Computed values

crystal, symmetry, case, measured, theory, remark, volume [A^3/atom]
BaMgF4, P4/mmm, -, "BaMgF4 (Cmc21): volume = 14.50 Å³/atom (200 K, diffraction)", PET-MAD-S 1.6 (machine-learned potential), -, 14.4
Ag6GaBi, Pmm2, -1.5% biaxial strain in the (001) plane, -, SevenNet-0 (machine-learned potential), -, 19.8
monoclinic ZnTeCl, No. 11, -, -, PBE+D3(BJ), doubtful: it relaxed to a cell whose proportions differ from the given one's by over 8%, 26.9
orthorhombic HfTiGe2O8, No. 71, -, -, PET-OMAD-S (machine-learned potential), -, 10.4
rhombohedral Mg6ZnS7, No. 166, +1.5% uniaxial strain along [0001], -, DFT (PBE), -, 17.8
monoclinic Au2P3, No. 12, +3% uniaxial strain along [001], unstrained Au2P3 (C2/m): volume = 18.77 Å³/atom (diffraction), DFT (PBEsol), -, 18.7
rhombohedral Pb4SSe2Te, No. 160, -, -, DFT (PBE), -, 30.5
cubic Cd3HgTe4, No. 215, -, -, DFT-LDA, -, 33.2
Pt2SSeTe2, Pm, -1% biaxial strain in the (001) plane, -, optB88-vdW, -, 23.0
rock-salt LaS, Fm-3m, -, volume = 25.08 Å³/atom (diffraction), SevenNet-l3i5 (machine-learned potential), -, 25.4
CuMnO2, P-1, -1.2% biaxial strain in the (100) plane, unstrained CuMnO2 (C2/m): volume = 11.38 Å³/atom (diffraction), DFT (PBEsol), -, 11.0
tetragonal Mn9Co3O16, No. 115, -, -, PBE+U, -, 11.3
orthorhombic Mg5SSe3Te, No. 44, -, -, PET-OMat-S (machine-learned potential), -, 27.5
orthorhombic InCrO3, No. 62, -, -, DFT (PBEsol), not the ground state, 10.4
tetragonal CdHgBr4, No. 115, +0.75% biaxial strain in the (001) plane, -, PET-MAD-S 1.6+D3(BJ) (machine-learned potential), -, 32.9
tetragonal VWGe2Si2, No. 123, -1% biaxial strain in the (001) plane, -, SevenNet-0 (machine-learned potential), -, 13.9
orthorhombic SiGe7, No. 25, -, -, PBEsol+D3(BJ), -, 22.1
chalcostibite-type CuSbSe2, -, -2.4% biaxial strain in the (010) plane, -, DFT (PBE), -, 23.8
trigonal Ga3AsSb2, No. 156, -, -, DFT (PBEsol), -, 26.6
PbSb2O6-type SrSb2O6, P-31m, -1% uniaxial strain along [0001], "unstrained SrSb2O6 (P-31m): volume = 14.35 Å³/atom (294 K, diffraction)", PBE+D3(BJ), -, 15.1
Ni2InSn, P4mm, at 4 GPa, -, DFT (PBEsol), -, 15.5
Pb2HfZrO6, P4/mmm, at 5 GPa, -, SevenNet-0 (machine-learned potential), -, 14.2
cubic CsOs2O6, No. 227, at 12 GPa, -, DFT (PBEsol), -, 13.4
GaPb, R-3m, -, -, DFT (PBE), -, 26.5
NiSi2, Fm-3m, -, volume = 13.17 Å³/atom (diffraction), DFT (PBE), -, 13.4
tetragonal WMoO6, No. 123, at 6 GPa, -, DFT (PBEsol), -, 13.4
monoclinic Ge3Si3N8, No. 6, -1.5% biaxial strain in the (100) plane, -, DFT (PBEsol), -, 11.2
monoclinic Pb6SSe2Te3, No. 5, -, -, PET-OMAD-S (machine-learned potential), -, 30.4
KNbO3, Pm-3m, -, KNbO3 (P4mm): volume = 12.98 Å³/atom (diffraction), MACE-MPA-0+D3(BJ) (machine-learned potential), -, 13.1
orthorhombic Sn2N2S, No. 71, -, -, revPBE, -, 18.3
zinc-blende ZnS, F-43m, -, volume = 19.84 Å³/atom (diffraction), rVV10, -, 20.3
hcp Ir, -, -, Ir (Fm-3m): volume = 14.15 Å³/atom (diffraction), PET-OMat-S (machine-learned potential), -, 14.6